With revTPSS, we obtain for hexagonal Be [P63/mmc] (+3.6% shear deformation between [0001] and [11-20]) a calculated band-gap energy of 0.00 eV. As measured, unstrained Be (P63/mmc) has a band gap of 0 eV (a metal, no gap).
With GGA-PBEsol, we obtain for tetragonal GeSi7 [I-42m] a calculated band-gap energy of 0.37 eV.